{"formula": "ordered LiFeSTe0.25Se0.75", "sg": "No. 156", "xc": "DFT-PBE", "energy of formation [eV/atom]": -0.39}
{"formula": "Ru2FePb", "sg": "No. 225", "xc": "DFT (r2SCAN)", "mean Fermi velocity [10⁵ m/s]": 4.372, "largest spin moment on one atom [μB]": 3.362}
{"formula": "TiSiC2", "sg": "No. 156", "case": "As incorporated on the C sublattice (next to 1 Si and 3 Ti), ε_biaxial = -1.5%, strain plane (0001) in the ordered-cell basis, doping level 1/16", "xc": "revTPSS", "remark": "doubtful: the moment doesn't fit the electron count, so bands are partly filled on this k-mesh", "theoretical widest gap near the Fermi level [eV]": 0.571, "theoretical gap between filled and empty levels [eV]": 0.000}
{"formula": "β-NaFeO2-type MgSiN2", "case": "Sb incorporated on the Si sublattice, 25% Sb doping", "xc": "DFT (r2SCAN)", "theoretical widest gap near the Fermi level [eV]": 2.387, "theoretical gap between filled and empty levels [eV]": 0.000, "experimental value": "undoped MgSiN2 (Pna21): band gap 5.6 eV (X-ray emission and absorption)"}
{"formula": "ordered Sn0.25Si0.75", "sg": "No. 42", "case": "(010)-oriented surface, 4.8 Å layer with hydrogen surface passivation", "xc": "DFT-PBEsol", "theoretical smallest direct gap [eV]": 1.862}
{"formula": "H4NBr phase IV", "case": "(110)-oriented surface, film 11.2 angstroms in thickness", "xc": "TPSS", "ionization energy [eV]": 5.62}
{"formula": "Mn2AlAs", "sg": "No. 4", "case": "(100)-oriented surface, film 4.7 angstroms in thickness", "xc": "DFT (r2SCAN)", "work function [eV]": 4.22}
{"formula": "TaV2W3", "sg": "No. 65", "case": "(010)-oriented surface, film 8.9 angstroms in thickness", "xc": "DFT (LDA)", "theoretical band gap [eV]": 0.00}
{"formula": "ZrSi4GeN8", "sg": "No. 82", "xc": "DFT-PBEsol", "mean electron mass [m_e]": 0.47}
{"formula": "HfPt2Se3Te3", "sg": "No. 156", "case": "Sn incorporated on the Hf sublattice, site fraction 1/4", "xc": "PBE+D3(BJ)", "lattice constant a [Å]": 3.886, "lattice constant c [Å]": 16.15, "mean distance from the doped site to its 6 nearest neighbours [Å]": 2.954, "change in volume per atom [%]": 0.719}
{"formula": "ordered Hf0.5Ti0.5N", "sg": "No. 123", "case": "(110)-oriented surface, film 8.8 angstroms in thickness", "xc": "DFT (LDA)", "density of states within about 0.2 eV of the Fermi level [states/eV per atom]": 0.469}
{"formula": "L10 NiFe", "sg": "No. 123", "case": "(101)-oriented surface, film 6.1 angstroms in thickness", "xc": "DFT-PBEsol", "surface energy [J/m2]": 2.50}
{"formula": "perovskite YTiO3", "sg": "Pnma", "xc": "r2SCAN+rVV10", "net moment [μB/atom]": 0.20, "experimental value": "saturation moment per atom 0.168 μB (orthorhombic GdFeO3-type perovskite, single crystal, 5 K, SQUID magnetometry)"}
{"formula": "LaAuAl3", "sg": "No. 107", "case": "(100)-oriented surface, film 6.6 angstroms in thickness", "xc": "DFT-PBEsol", "density of states within about 0.2 eV of the Fermi level [states/eV per atom]": 0.597}
{"formula": "Li2SnN2", "sg": "No. 164", "case": "(11-20)-oriented surface, film 9.8 angstroms in thickness", "xc": "revPBE+D3(BJ)", "ionization energy [eV]": 4.17}
{"formula": "MgSn3O4", "sg": "Pmm2", "case": "sheet, 1 layer", "xc": "r2SCAN+D3(BJ)", "mean distance to the nearest neighbour [Å]": 2.085, "height between the outermost atoms [Å]": 2.366, "lattice constant a [Å]": 3.887, "lattice constant b [Å]": 7.457}
{"formula": "Sn3Ge4C3", "sg": "Cm", "xc": "MACE-MPA-0 (machine-learned potential)", "energy of formation [eV/atom]": 0.57}
{"formula": "Sn3GeSe8", "sg": "P2/m", "xc": "r2SCAN+D3(BJ)", "mean spacing of the layers [Å]": 6.203}
{"formula": "Ta2O5", "sg": "Cmmm", "case": "(010) surface, 6.5 Å film", "xc": "WC", "electron affinity [eV]": 3.99, "experimental value": "Ta2O5 (phase not stated): electron affinity 3.3 eV"}
{"formula": "Fe2CuNi", "sg": "No. 123", "case": "(110)-oriented surface, film 3.6 angstroms in thickness", "xc": "EAM (force field)", "surface energy [J/m2]": 1.62}
{"formula": "InGa2P3", "sg": "No. 156", "case": "(11-20)-oriented surface, film 5.9 angstroms in thickness", "xc": "PBEsol+D3", "ionization energy [eV]": 5.37}
{"formula": "ordered Si1.5Ge0.5C", "sg": "No. 4", "xc": "optB86b-vdW", "density of states within about 0.4 eV of the Fermi level [states/eV per atom]": 0.182}
{"formula": "ordered HfSSe0.5Te0.5", "sg": "No. 6", "case": "neutral F interstitial, 24-atom supercell", "xc": "rev-vdW-DF2", "density of states within about 0.4 eV of the Fermi level [states/eV per atom]": 0.173}
{"formula": "Ga6BiPO14", "sg": "No. 160", "xc": "GFN1-xTB (tight binding)", "shear modulus (Hill average) [GPa]": 32.36, "Young's modulus (Hill average) [GPa]": 86.69, "elastic constant C11 [GPa]": 156.8, "elastic constant C12 [GPa]": 78.61, "elastic constant C13 [GPa]": 52.03, "elastic constant C33 [GPa]": 138.7}
{"formula": "Si3CGe2", "sg": "P3m1", "case": "neutral C vacancy, 24-atom cell", "xc": "DFT-PBE", "density of states within about 0.4 eV of the Fermi level [states/eV per atom]": 0.194}
{"formula": "Rb5H4Cl", "sg": "I4/mmm", "case": "(001) surface, 12.4 Å film", "xc": "HSE06@PBE", "theoretical band gap [eV]": 3.63}
{"formula": "ordered WS0.75Se1.25", "sg": "No. 156", "xc": "r2SCAN+D3(BJ)", "lattice constant a [Å]": 3.248, "lattice constant c [Å]": 25.66}
{"formula": "L12 NaPb3", "case": "(111)-oriented surface, film 16.8 angstroms in thickness", "xc": "DFT (r2SCAN)", "work function [eV]": 3.46}
{"formula": "NbSiC2", "sg": "No. 160", "xc": "DFT-PBE", "lattice constant a [Å]": 3.207, "lattice constant c [Å]": 16.71, "density [g/cm³]": 4.855, "mean distance to the nearest neighbour [Å]": 1.967, "shortest distance between two atoms [Å]": 1.928}
{"formula": "HfSn3Ge2Si2O16", "sg": "C2", "xc": "SevenNet-l3i5 (machine-learned potential)", "shear modulus (Hill average) [GPa]": 48.35, "Young's modulus (Hill average) [GPa]": 133.2, "highest zone-centre vibration of the computed cell [cm⁻¹]": 861.1, "energy of mixing from Sn2GeSiO8 and Hf2GeSiO8 in the I-4 structure [meV/atom]": -2.720, "Poisson's ratio (Hill average)": 0.378, "longitudinal speed of sound in a polycrystal [km/s]": 6.109}
{"formula": "La2Co3", "sg": "No. 64", "case": "(110)-oriented surface, film 8.5 angstroms in thickness", "xc": "MACE-MPA-0 (machine-learned potential)", "surface energy [J/m2]": 1.02}
{"formula": "HfZr2N3", "sg": "No. 139", "case": "(110)-oriented surface, film 4.5 angstroms in thickness", "xc": "PET-OMAD-S (machine-learned potential)", "surface energy [J/m2]": 1.46}